When MnInAlSe4 (I-4) is calculated with HSEsol, the net magnetization is 0.00 Bohr magnetons per atom.
We ran DFT (r2SCAN) on CuTi2S4 (R-3m) (remark: the magnetic order is undecided) and found that its net magnetization is 0.14 Bohr magnetons per atom.
When Hg4TeSeS2 (I-42m, no. 121) is calculated with r2SCAN+rVV10, the formation enthalpy is -0.18 eV per atom.
We ran r2SCAN+rVV10 on an Ag interstitial in Hg2CdTe2S (Cmc21, no. 36) (remark: may include the filling of a band) and found that its binding energy of an extra silver atom to the host lattice is -1.30 eV.
We ran DFT (r2SCAN) on CaSnF6 (R-3, no. 148) and found that its net magnetization is 0.00 Bohr magnetons per atom.
When Ti4MoCo (Cmmm, no. 65) is calculated with DFT (r2SCAN), the atomic volume is 15.6 Å3/atom.
We ran DFT (PBEsol) on the (210) facet of cobalt digermanide (CoGe2) (Cmce, no. 64) (without spin polarization) and found that its work function φ is 4.73 eV.
We ran DFT (PBEsol) on Ba3Zn2Ga (C2/c, no. 15) and found that its theoretical electronic band gap is 0.00 eV.
When Nb16S (P4/mmm, no. 123) (without spin polarization) is calculated with DFT (r2SCAN), the crystallographic density Dx is 8.15 g/cm^3, the atomisation energy per atom is 6.26 eV per atom and the total DOS at the Fermi energy is 1.075 per eV per atom.
When Ga4Se3S (Cm, no. 8) is calculated with r2SCAN+rVV10, the atomic volume is 23.8 Å3/atom.
When the (112) facet of Ti2AlSb3 (P-4m2, no. 115) is calculated with DFT (r2SCAN), the work function φ is 4.36 eV.
We ran HSE06+D3 on β-gallium oxyhydroxide and found that its formation enthalpy is -1.68 eV per atom. Measurements on GaO(OH) (Pnma) find a formation enthalpy of -705.1 kJ/mol (powder, from solubility measurements and heat-capacity entropy).
When Zr3Si (P42/n, no. 86) is calculated with r2SCAN, at 300 K with vibrations, the equilibrium volume at 300 K (r2SCAN + phonons) is 20.83 Å3/atom.
When the (110) facet of Mn2FeCo (F-43m, no. 216) is calculated with DFT (r2SCAN), the surface formation energy is 1.93 J/m^2.
When TiSnO4 (Cmmm, no. 65) (ion: O, by: vacancy, directions: 3) is calculated with a search for hops corrected in HSE06 (with a learned potential, which alone relaxed some or all structures) (remark: here with no correction for the supercell's size), the Em(V_O) for 3D percolation (HSE06) is 2.00 eV.
We ran DFT (r2SCAN) on the (10-1) surface of Fe3NiAs4 (Pm) and found that its non-dissociative CO2 adsorption energy with the r2SCAN functional is -0.18 eV.
When the (010) facet of MgCd2Se2S (Cc, no. 9) is calculated with DFT (r2SCAN), the surface formation energy is 0.41 J/m^2.
We ran DFT (r2SCAN) on the (40-1) facet of Tb3Cu2Ge4 (C2/m, no. 12) and found that its surface formation energy is 1.18 J/m^2.
When a B interstitial in Co14Ni (P42/mnm, no. 136) is calculated with DFT (r2SCAN), the binding energy of an extra boron atom to the host lattice is -0.42 eV, the volume occupied by a single inserted B atom is 6.9 Å³ and the change in total magnetic moment of the cell on adding one B atom is -0.67 Bohr magnetons.
We ran r2SCAN+rVV10 on γ-tricalcium phosphate and found that its net magnetization is 0.00 Bohr magnetons per atom.
We ran DFT (r2SCAN) on Ru2IrO6 (P321, no. 150) and found that its maximum on-site magnetic moment is 0.92 Bohr magnetons, its Js is 0.10 T and its absolute value of the spin polarization at EF is 14 %.
When Ho4CdS2 (Cmcm, no. 63) is calculated with DFT (r2SCAN), the formation enthalpy is -1.42 eV per atom.
When dihafnium nitride (Hf2N) (P42/mnm, no. 136) is calculated with hybrid DFT (HSE06), the theoretical electronic band gap is 0.00 eV.
When the (112) surface of ScCuIn2 (I4/mmm) is calculated with r2SCAN+rVV10, the surface formation energy is 1.32 J/m^2.